We ran r²SCAN on Au1 Ge1 Li1 O4 (C2/c) and found that its atomic volume is 12.2 A^3/atom.

We ran GGA-PBE on Ge3 Pr2 Zn6 (P6̄2m) and found that its bulk modulus B_0 is 75 GPa.

When KWSbO6 (Cmc21) is calculated with HSE, the theoretical E_g (direct) is 3.90 eV.

When Be4 O7 Te1 (F4̄3m) is calculated with r²SCAN, the ρ_calc is 4.20 g/cc, the energy relative to competing phases is -62 meV atom⁻¹ and the cohesive energy per atom is 5.47 eV atom⁻¹. Experimentally, it has a density of 4.2 g/cm³ (cubic, powder, measured density).

We ran r²SCAN on BaFeO2F (Pma2) and found that its theoretical band-gap energy is 1.46 eV.

When KHP2O6 (P1) is calculated with r²SCAN, the energy relative to competing phases is -26 meV atom⁻¹.

We ran r²SCAN on Be4 N4 Si1 (P3m1) and found that its ΔH_f is -1.19 eV atom⁻¹.

We ran HSE on S1 Se4 Zn5 (R3m) and found that its theoretical E_g (direct) is 2.46 eV. Measurements on ZnS0.2Se0.8 (P63mc) find a band gap of 2.84 eV (nanostructure, UV-vis absorption edge).

When As2 Co1 Fe1 Na1 (Pmmn) is calculated with r²SCAN, the ΔH_f is -0.27 eV atom⁻¹.

We ran r²SCAN on Cu1 Ir1 Mo2 Ti4 (P4/mmm) and found that its bulk modulus B_0 is 190 GPa.

When Ga1 O3 Tm1 (P6₃/mmc) is calculated with r²SCAN, the ΔH_f is -3.04 eV atom⁻¹.

We ran r2SCAN+U on Cr5 Cs12 F7 O16 (R3) and found that its theoretical E_g (direct) is 2.79 eV.